First-principles data

PET-MAD-S 1.6 (machine-learned potential) predicts that AlCuPtAg (space group Pmmm) (remark: doubtful: the cell and its end members may not have kept one structure) has a formation energy referenced to the P4/mmm phases of Pt2CuAl and Ag2CuAl of -6.204 meV per atom.

DFT (PBEsol) predicts that Al3ZnY2 (space group P6_3/mmc) has a lowest Γ-point phonon frequency excluding acoustic modes (imaginary reported as negative) of 99.94 cm^-1, a phonon resistivity ρph perpendicular to c at room temperature of 47.35 uOhm cm, a phonon contribution to the c-axis resistivity at room temperature of 23.15 uOhm cm, an electron-phonon interaction constant lambda of 0.463 and a conduction-electron mean free path at room temperature of 4.279 nm.

DFT (PBEsol) gives Al4Ge (space group I4/m) (remark: without LO-TO splitting) a maximum zone-center phonon frequency (no LO-TO splitting) of 284 cm^-1.

PET-OMat-S (machine-learned potential) predicts that HgMg3S4 (space group Cmmm) (remark: without LO-TO splitting) has a maximum zone-center phonon frequency (no LO-TO splitting) of 302 cm^-1.

r2SCAN+D4 predicts that Bi3Cs3Se5S (space group Cm) (remark: doubtful: it includes the strain energy of another functional's geometry) has a formation energy per atom of -0.90 eV/atom.

r2SCAN meta-GGA gives ZnRuTiHf (space group I4/mmm) a density of states N(E) averaged over approximately EF ± 0.2 eV of 0.337 states/eV per atom.

DFT (PBEsol) predicts that Al5Ag2 (space group C2/m) (with the lattice vectors of Co2Al5) has a resistivity ρ at 300 K of 4.6 uOhm cm.

DFT (PBEsol) predicts that Cd3MgS2Te2 (space group P3m1) has a VRH shear modulus G of 13.86 GPa, an isotropic Young's modulus in the Voigt–Reuss–Hill (VRH) scheme of 37.86 GPa, a C11 of 66.07 GPa, a C12 of 38.94 GPa, a C13 of 34.05 GPa and a C33 of 78.23 GPa.

mBEEF gives Cs2Sr2PBi (space group P4mm) a formation energy per atom of -0.81 eV/atom.

DFT (PBEsol) predicts that alpha-Ta (-1.5% isotropic strain within the (111) plane) has an atomic volume of 17.4 Å³/atom. In the lab, unstrained Ta (Im-3m) shows a volume of 18.01 Å³/atom (diffraction).

HSE12 predicts that SrS2 (space group I4/mcm) (P = 4.5 GPa) has a calculated Eg^dir of 3.194 eV.

B3PW91 predicts that Hg4MgSTe4 (space group I-4m2) has a calculated Eg^dir of 0.675 eV.

MACE-MPA-0 (machine-learned potential) predicts that Ag2CdGeSe2S2 (space group P1) has an atomic volume of 25.6 Å³/atom.

rVV10 gives La2SeF2Cl2 (space group R-3m) (-1.2% [1-100] uniaxial strain) an E_strain of 0.977 meV per atom and an applied uniaxial stress (σ > 0 for tension) of -1.145 GPa.

HSE06 hybrid DFT predicts that MoYRa2O6 (space group Fm-3m) (under biaxial strain of +1.5% in the (001) plane, other dimensions fixed) has a calculated energy gap of 0.00 eV.

r2SCAN meta-GGA gives Mg2AuAg (space group Fm-3m) a formation energy per atom of -0.43 eV/atom.

HSE03 gives InSiTe3 (space group P-31m) (+0.8% isotropic strain within the (0001) plane) a calculated Eg^dir of 1.162 eV.

r2SCAN meta-GGA gives MnAgCuSbS4 (space group I-4) a formation energy per atom of -0.42 eV/atom.

HSE06 hybrid DFT predicts that Pd5Cd (space group P2/m) has a density of states N(E) averaged over approximately EF ± 0.4 eV of 0.651 states/eV per atom.

DFT (PBEsol) predicts that ZrSi7 (space group Fm-3m) has a formation energy per atom of 0.05 eV/atom.

r2SCAN+SOC predicts that IrBa (space group R-3m) (P = 6 GPa) has a density of states N(E) averaged over approximately EF ± 0.2 eV of 0.727 states/eV per atom and a max. atomic spin moment ms of 0.006 Bohr magnetons.

WC gives RuLiZn2 (space group Fm-3m) (remark: doubtful) a mean magnitude of the group velocity on the Fermi surface of 5.098 10⁵ m/s.

HSE06 hybrid DFT gives Al2PAs (space group P-4m2) (-1% isotropic strain within the (110) plane) a calculated Eg^dir of 2.062 eV.

r2SCAN meta-GGA gives In4P2AsSb (space group P-4m2) (remark: without LO-TO splitting) a maximum zone-center phonon frequency (no LO-TO splitting) of 310 cm^-1.

HSE06 hybrid DFT gives ZnAgAu2 (space group P4/mmm) an atomic volume of 16.7 Å³/atom.

DFT (PBEsol) predicts that MgZnSiS4 (space group Imma) (remark: doubtful) has a low-frequency dielectric constant of 18.7.

DFT-LDA gives AlNiPtCo2Si (space group I2_12_12_1) an atomic volume of 13.0 Å³/atom.

r2SCAN meta-GGA gives Al3BP3As (space group Pmm2) (+1.5% isotropic strain within the (001) plane) a longest As–neighbour distance in the first coordination sphere of 2.418 Å and a (001) out-of-plane strain of -1.197 %.

SevenNet-0 (machine-learned potential) gives Ba4SeTe3 (space group Cmmm) a lowest Γ-point phonon frequency excluding acoustic modes (imaginary reported as negative) of -68.80 cm^-1.

AM05 gives SrAlGa4 (space group P6/mmm) an atomic volume of 19.9 Å³/atom.

DFT (PBEsol) gives TaNiGe (space group P63mc) a basal-plane ρλ of 73.96 10⁻¹⁶ Ω m², a ρ × λ parallel to the c axis of 9.132 10⁻¹⁶ Ω m², a νH of 0.287, a speed of sound (longitudinal, polycrystalline) of 5.048 km s⁻¹, a transverse elastic wave velocity in the polycrystal of 2.759 km s⁻¹ and a ΘD (elastic) of 379.1 K.

HISS predicts that Ba2PdCuP2 (space group P-6m2) has an atomic volume of 23.9 Å³/atom.